1. Zn16MnHf15O48 in R3, no. 146: r²SCAN (remark: the magnetic order is undecided) largest atom-resolved magnetic moment 2.55 μ_B, magnetisation μ_0M 0.04 T, lowest energy among non-FM spin configurations, referenced to FM 0.0 meV per magnetic atom
2. Zr2Pt(312) slab in I4/mcm, no. 140: r²SCAN γ_surf 1.87 J m-2
3. α-Nb2C in Pnma, no. 62, Be in an interstitial position: r²SCAN binding energy for single-Be insertion -1.17 eV, V(host + one Be atom) − V(host) 7.9 Å³, M_tot(host cell + one Be atom) − M_tot(host cell) 0.00 μ_B
4. ordered Mg0.2Zn0.8O in P3m1, no. 156: HSE ΔH_f -1.78 eV atom⁻¹
5. LiMg4Sc(PO4)4 in P-1: r²SCAN+U, scaled to measurement r2SCAN+U-derived photon energy of Mn(II) emission 1.68 eV
6. K2Ag4S3 in C2/m, no. 12: r²SCANh net magnetization 0.00 μB per atom
7. GaN, K in an interstitial position: r²SCAN binding energy for single-K insertion -9.39 eV, insertion voltage for a single K atom -9.39 V, V(host + one K atom) − V(host) 27.0 Å³, M_tot(host cell + one K atom) − M_tot(host cell) 0.00 μ_B
8. Ca2Fe2O5 in Ima2, no. 46: HSE ΔH_f -2.37 eV atom⁻¹ [experiment: Ca2Fe2O5 (Pnma): formation enthalpy -2124.2 kJ/mol, or -2.4462 eV/atom (298 K)]
9. MgRhSi in Pnma, no. 62: r²SCAN+rVV10 bulk modulus K 141 GPa
10. Ti2PdN in P6_3/mmc, no. 194: r²SCAN elongation of the equilibrium morphology 1.09, flatness of the Wulff construction 1, surface area fraction of the dominant form on the equilibrium crystal shape 39.6 %, Wulff-averaged surface energy 1.93 J m-2, E_f of a 5 nm nanoparticle -1.047 eV atom⁻¹, sphericity of the Wulff shape 0.94
11. Cs24Cr7NbO28 in P1, no. 1: HSE (remark: the magnetic order is undecided) largest atom-resolved magnetic moment 2.13 μ_B, lowest energy among non-FM spin configurations, referenced to FM -28.1 meV per magnetic atom
12. CuIn3As2Se2 in P-4m2, no. 115: r²SCAN Wulff-averaged surface energy 0.40 J m-2, surface area fraction of the dominant form on the equilibrium crystal shape 50 %, flatness of the Wulff construction 2.22, elongation of the equilibrium morphology 1, sphericity of the Wulff shape 0.81, E_f of a 5 nm nanoparticle -0.367 eV atom⁻¹
13. SrCdAl3 in I-4m2, no. 119: r²SCAN, from the Fermi surface average Drude plasma frequency 4.51 eV
14. CaInSb in Cmcm, no. 63: r²SCAN+rVV10 cell volume per atom 30.7 A^3/atom
15. Ca2PtO4(10-10) slab in P-62m, no. 189: r²SCAN E_vac − E_VBM 4.29 eV
16. Li2SiO3 in Cmc2_1, no. 36: r²SCAN+rVV10 cell volume per atom 9.7 A^3/atom [experiment: volume 9.84 Å³/atom (diffraction)]
17. Ba2V2O7 in P-1, no. 2, Sb at the vanadium position: r²SCAN, against HSE06's band edges donor ionization energy ΔE_D from the conduction band edge 4.02 eV, acceptor level position above E_v 4.09 eV, depth ΔE of the deepest defect level from the closer of E_c and E_v 1.13 eV, defect luminescence band maximum 2.46 eV, defect capture barrier E_b (classical) 1.21 eV
18. Sc4PS3 in Pm-3m, no. 221: r²SCAN crystal density 3.56 g/cm^3, ΔE vs. competing phases 5 meV atom⁻¹, cohesive energy (E_coh) 5.59 eV atom⁻¹, electronic density of states at the Fermi level N(E_F) 0.45 per eV per atom
19. AgAuSc2O4 in P-3m1, no. 164: r²SCAN bulk modulus K 143 GPa
20. Ca2V3O8(31-1) slab in C2/m, no. 12, on: anion, u: V 3: r²SCAN+U with 3 eV on V adsorption energy of atomic hydrogen on a surface anion -1.10 eV
21. chalcopyrite AgGaSe2 in I-42d, no. 122, gap: HSE06, wavelength: 589, thickness: 500: an independent-particle absorption spectrum (r²SCAN, shifted to HSE06's gap) theoretical absorption onset relative to the band gap 0.15 eV, refractive index at a wavelength of 589 nm 2.96, 589 nm birefringence 0.132 [experiment: refractive index 2.57 (chalcopyrite), size of the birefringence 0.033 (at 10600 nm)]
22. Ba7PdW8O32 in P1, no. 1: B3LYP theoretical band-gap energy 3.68 eV
23. ordered Sc1.5Ga0.5N in P6_3/mmc, no. 194: r²SCAN+rVV10 shear modulus of elasticity 103 GPa, Young's modulus 248 GPa
24. SbB3O6(111) slab in C2, no. 5: r²SCAN+rVV10 γ_surf 0.79 J m-2
25. TeSO5 in P-1, no. 2: r²SCAN bulk modulus K 40 GPa
26. Mn4FeGa(201) slab in C2/m, no. 12: r²SCAN workfunction 4.05 eV
27. CuMgF5 in C2/c, no. 15: r²SCAN crystal density 3.75 g/cm^3, ΔE vs. competing phases 57 meV atom⁻¹, cohesive energy (E_coh) 3.96 eV atom⁻¹
28. Mn3TeO6 in R-3, no. 148: r²SCANh net magnetization 0.00 μB per atom
29. AgCu2SbTe4 in I-42m: r²SCAN+rVV10 shear modulus of elasticity 18 GPa, Young's modulus 48 GPa
30. Y31RhAg32 in Im-3m, no. 229: LDA ΔH_f -0.36 eV atom⁻¹
31. Chevrel-phase AgMo6S8(21-31) slab: r²SCAN (remark: perhaps lowered by a distortion) γ_surf 0.60 J m-2
32. Mg2GeO4 in Imma, no. 74: HSE theoretical band-gap energy 4.93 eV [experiment: Mg2GeO4 (spinel, Fd-3m): optical gap 5.1 eV (film, spectroscopic ellipsometry)]